Calculated properties

With DFT (LDA), we obtain for aluminum indium nitride (Al3InN4) (Pm-3m) (at 9 GPa) (remark: without LO-TO splitting) a highest zone-center phonon of 794 cm-1.
With Stillinger-Weber (force field), we obtain for Zn2Hg2SeTe3 (Cm) (remark: without LO-TO splitting) a highest zone-center phonon of 292 cm-1.
With PET-MAD-S 1.6 (machine-learned potential), we obtain for yttrium scandium aluminum nitride (Y6ScAlN8) (P2/m) (remark: without LO-TO splitting) a highest zone-center phonon of 609 cm-1.
With DFT-PBEsol, we obtain for Ge4TeSe3 (R3m) (at 2 GPa) (remark: without LO-TO splitting) a highest zone-center phonon of 154 cm-1.
Calculations on beta-Si3N4 (P63/m) (at 5 GPa) with DFT-PBEsol (remark: without LO-TO splitting) yield a highest zone-center phonon of 1067 cm-1. Experiment gives Si3N4 (P63/m) at ambient pressure a highest zone-centre phonon of 1047 cm⁻¹ (Raman).
With DFT-PBEsol, we obtain for the W-Mo compound WMo2 (P-3m1) (-1.5% uniaxial strain along [0001]) (remark: without LO-TO splitting) a highest zone-center phonon of 242 cm-1.
Calculations on CsCl-type IrGa (Pm-3m) with DFT-PBEsol (remark: without LO-TO splitting) yield a highest zone-center phonon of 183 cm-1.
Calculations on platinum iridium nickel silicide (PtIr2NiSi4) (Pm) with MACE-MPA-0 (machine-learned potential) (remark: without LO-TO splitting) yield a highest zone-center phonon of 422 cm-1.
Calculations on fcc NiH with DFT-PBEsol (remark: without LO-TO splitting) yield a highest zone-center phonon of 603 cm-1.
With GFN1-xTB (tight binding), we obtain for w-BN (-2.25% biaxial strain in the (0001) plane, other dimensions held) (remark: without LO-TO splitting) a highest zone-center phonon of 1092 cm-1. As measured, unstrained BN (hexagonal, AA' stacking, P63/mmc) has a highest zone-centre phonon of 1366 cm⁻¹ (Raman spectroscopy).
With PET-OMat-S (machine-learned potential), we obtain for barium zinc boride (BaZn2B2) (I4/mmm) (remark: without LO-TO splitting) a highest zone-center phonon of 422 cm-1.
Calculations on InAlPAs (P3m1) (+1% biaxial strain in the (0001) plane) with GFN1-xTB (tight binding) (remark: without LO-TO splitting) yield a highest zone-center phonon of 405 cm-1.
Calculations on titanium oxide (TiO2) (P3221) (+0.8% biaxial strain in the (0001) plane) with DFT-PBEsol (remark: without LO-TO splitting) yield a highest zone-center phonon of 970 cm-1. Experiment gives unstrained TiO2 (rutile, P42/mnm) a highest zone-centre phonon of 826 cm⁻¹ (B2g, highest Raman-active mode).
Calculations on lithium niobium oxide (LiNbO3) (P4mm) (+2.25% shear strain between [001] and [110]) with DFT-PBEsol (remark: without LO-TO splitting) yield a highest zone-center phonon of 747 cm-1. Experimentally, unstrained LiNbO3 (R-3) has a highest zone-centre phonon of 738 cm⁻¹ (powder, Raman scattering).
With DFT-PBE, we obtain for NbFeSb half-Heusler (remark: without LO-TO splitting) a highest zone-center phonon of 262 cm-1.
Calculations on the Fe-Pt-Pd compound Fe9PtPd2 (P4/mmm) with EAM (force field) (remark: without LO-TO splitting) yield a highest zone-center phonon of 254 cm-1.